Crystal, Symmetry, System, Method, Mean atomic volume [Å³/atom], observed
TiVO4, No. 14, -1% biaxial strain in the (001) plane, DFT (r2SCAN), 10.0, -
2H-WSe2, P63/mmc, -1.2% biaxial strain in the (0001) plane, PBE+D3(BJ), 19.5, unstrained WSe2 (P63/mmc): volume 20.26 Å³/atom (diffraction)
La3TiAl2O9, No. 123, +2% biaxial strain in the (001) plane, PET-OMat-S (machine-learned potential), 11.8, -
normal spinel Zn2SnO4, No. 227, -, DFT (r2SCAN), 11.5, -
monoclinic WP2, -, +2% uniaxial strain along [001], DFT (PBE), 15.0, unstrained WP2 (C2/m): volume 14.60 Å³/atom (diffraction)
Pb2ZrNbO6, No. 123, -, DFT (r2SCAN), 13.9, -
Pt10AuAlP2, No. 47, -, DFT (PBE), 15.6, -
KBiSn2O6, No. 38, -, SevenNet-0+D3(BJ) (machine-learned potential), 13.9, -